DFT results

GGA-PBE run on YbCuSiH (P4/nmm) finished: volume = 13.9 Å3/atom
r²SCAN run on CsYO2 (P63/mmc) finished: volume = 18.5 Å3/atom
r²SCAN+rVV10 run on LaBi₃S₆ (Pmn2₁) finished: volume = 25.0 Å3/atom
r²SCAN run on SnF₄ (tin(IV) fluoride) (R3m) finished: volume = 12.0 Å3/atom [measured: SnF4 (I4/mmm): volume = 13.01 Å³/atom (diffraction)]
r²SCAN run on InS (indium monosulfide) (Fm-3m) finished: volume = 22.4 Å3/atom [measured: InS (Pnnm): volume = 23.29 Å³/atom (diffraction)]
r²SCAN run on BaPdSi (P2₁3) finished: volume = 25.1 Å3/atom
HSE06 run on AuCrS₄ (P2/m) finished: volume = 19.6 Å3/atom
vdW-DF3-opt2 run on KTlO (C2/m) finished: volume = 23.1 Å3/atom [measured: volume = 23.41 Å³/atom (diffraction)]